Task: estimate the DFT-r2SCAN result for PdRu3 [No. 221].
Answer: volume 13.8 Å³ per atom

Task: estimate the DFT-PBE result for Cu3FeSi4 [No. 146] (at a pressure of 7.5 GPa).
Answer: volume 11.9 Å³ per atom

Task: estimate the MACE-MPA-0 (machine-learned potential) result for CaPbZr2O6 [No. 25].
Answer: volume 15.0 Å³ per atom

Q: What does MS2 give for trigonal Te?
A: The volume is 32.7 Å³ per atom.
In the lab, Te (P3121) shows a volume of 33.99 Å³/atom (diffraction).

Task: estimate the DFT-PBE result for Sr3TiMoO7 [No. 107].
Answer: volume 13.4 Å³ per atom

Task: estimate the DFT-PBE result for Bi5Sb3 [R3m] (+0.8% uniaxial strain along [11-20]).
Answer: volume 35.3 Å³ per atom

Q: What does PET-MAD-S 1.6 (machine-learned potential) give for Nb2CSn MAX phase?
A: The volume is 16.0 Å³ per atom.

Q: What does DFT-PBE give for TaNiAl2 [No. 139]?
A: The volume is 14.9 Å³ per atom.

Task: estimate the DFT-PBE result for Hg2PbP2 [P-4m2].
Answer: volume 24.1 Å³ per atom

Q: What does DFT-r2SCAN give for Cs2TaNbO6 [No. 123]?
A: The volume is 13.9 Å³ per atom.

Task: estimate the DFT-PBEsol result for HfNbO4 [No. 88].
Answer: volume 10.7 Å³ per atom

Task: estimate the PET-OMat-S (machine-learned potential) result for W2NbCN2 [Cm] (Cm order with 67% unlike pairs).
Answer: volume 11.3 Å³ per atom

Task: estimate the MACE-MPA-0 (machine-learned potential) result for BeHgZn2Te4 [No. 6] (+4.5% biaxial strain parallel to (001)).
Answer: volume 31.2 Å³ per atom

Q: What does EAM (force field) give for PdNi6Al [No. 123]?
A: The volume is 12.1 Å³ per atom.

Q: What does DFT-PBE give for η-AuSn4 [No. 68] (+0.8% biaxial strain parallel to (010))?
A: The volume is 26.2 Å³ per atom.
Measurements on unstrained AuSn4 (Aea2) find a volume of 24.84 Å³/atom (diffraction).

Task: estimate the DFT-PBEsol result for AgAlTe2 [P-3m1] (-1.5% biaxial strain in the (0001) plane).
Answer: volume 24.1 Å³ per atom
In the lab, unstrained AgAlTe2 (I-42d) shows a volume of 29.31 Å³/atom (diffraction).

Task: estimate the MACE-MPA-0 (machine-learned potential) result for Tl-1201 (Ba2CuTlO5) (+3% biaxial strain parallel to (001)).
Answer: volume 16.6 Å³ per atom
In experiments on unstrained Ba2CuTlO5 (P4/mmm), the volume is 15.71 Å³/atom (diffraction).

Task: estimate the PET-OMAD-S+D3(BJ) (machine-learned potential) result for Cu2In2S3Se [No. 5] (+0.5% axial strain in the [010] direction).
Answer: volume 20.9 Å³ per atom

Task: estimate the DFT-PBEsol result for BaZn2Sn2 [No. 129].
Answer: volume 24.8 Å³ per atom
Experiment gives it a volume of 24.92 Å³/atom (diffraction).

Task: estimate the DFT-PBEsol result for CaHCl [No. 194].
Answer: volume 16.4 Å³ per atom
In the lab, CaHCl (P4/nmm) shows a volume of 16.96 Å³/atom (diffraction).

Q: What does DFT-PBE give for WMo2 [Fmmm] (+1.5% biaxial strain in the (001) plane)?
A: The volume is 16.2 Å³ per atom.

Task: estimate the EAM (force field) result for Fe5Ni [No. 65] (-1.5% biaxial strain parallel to (001)).
Answer: volume 11.1 Å³ per atom

Task: estimate the r2SCAN+D3(BJ) result for Zr2Se3Te [Cm] (+1% biaxial strain in the (100) plane).
Answer: volume 27.5 Å³ per atom

Task: estimate the DFT-PBE result for Ti3Cr3Al2C4 [No. 156].
Answer: volume 11.6 Å³ per atom